DFT results

When the rhombohedral Be3 Cd1 S3 Se1 (11-20) surface (space group R3m, No. 160) (film thickness 5.4 Å) is calculated with PET-OMat-S (machine-learned potential), the surface formation energy is 0.2 J/m². We ran LAK on the (001) surface of ZnSn2O5 (space group Cmcm) (10.4 Å film) (remark: doubtful: it includes the strain energy of another functional's geometry) and found that its surface formation energy is 1.8 J/m². We ran MACE-MPA-0 (machine-learned potential) on V_{Ni}^× (site 1 of 3) in orthorhombic Co1 Fe3 Ni8 (space group Cmmm, No. 65) (vs. pure elements, 24 atoms/cell) and found that its energy of formation is 1.8 eV. When a two-dimensional crystal of As3 Sb1 Se3 Te3 is calculated with HSE06, the computed Eg is 1.1 eV. We ran vdW-DF-cx on the tetragonal Au1 Na2 (101) surface (space group I4/mcm, No. 140) (film thickness 8.7 Å) and found that its computed Eg is 0.0 eV. We ran LDA on orthorhombic Hf1 O4 Sn1 (space group Cmmm, No. 65) (remark: doubtful: it includes the strain energy of another functional's geometry) and found that its formation energy per atom is -3.0 eV/atom. We ran PBE on cubic Cu7 Ni1 (space group Fm-3m, No. 225) and found that its mean density of states in a window of roughly ±0.4 eV centred on EF is 0.368 states/eV per atom. When GeSnSi2O8 (space group P2/m) is calculated with PBEsol, the crystallographic density Dx is 5.613 g/cm³, the nearest-neighbor distance averaged over all atoms is 1.823 angstrom, the lattice parameter along the a axis is 4.388 angstrom, the b-axis length is 2.866 angstrom, the lattice constant c is 8.833 angstrom and the β (conventional cell) is 90.86 °. When the orthorhombic C1 Ge1 Si4 (010) surface (space group Imm2, No. 44) (film thickness 7.2 Å) is calculated with LDA (remark: doubtful: it includes the strain energy of another functional's geometry), the surface formation energy is 1.3 J/m². Experimentally, Ag3 In1 (Pm-3m) has a volume of 17.79 Å³/atom (diffraction). We ran optB88-vdW on tetragonal Ag3 In1 (space group I4/mmm, No. 139) and found that its V/N is 19 Å3/atom. We ran PBE on cubic ordered Al0.75Ga0.25As (space group P-43m, No. 215) and found that its formation energy per atom is -0.5 eV/atom. We ran PBEsol on the (100) surface of MgPb (space group C2/m) (16.4 Å film) and found that its WF is 3.8 eV. When the orthorhombic magnesium silicon nitride (100) surface (film thickness 10.6 Å) is calculated with PBE, the IP is 4.8 eV. When a neutral Si vacancy in 2H-SiC (space group P63mc) (36-atom cell, Si-rich) is calculated with SCAN (remark: doubtful: it includes the strain energy of another functional's geometry), the energy of formation is 7.7 eV. We ran PBEsol on a (010)-oriented film of ordered W0.5Mo0.5 (approx. thickness: 9 Å, orientation: {110} (parent cubic basis), substitution: Ru for outermost Mo) and found that its nearest-neighbor distance averaged over all atoms is 2.618 angstrom, its vertical height h between the lowest and highest atoms is 6.555 angstrom and its distance from a substituent to the closest unsubstituted atom of the slab is 2.588 angstrom. We ran PBEsol on a sheet of MoSTe and found that its computed widest band gap in the vicinity of the Fermi level is 1.166 eV and its computed HOMO-LUMO energy gap ΔEHL is 1.166 eV.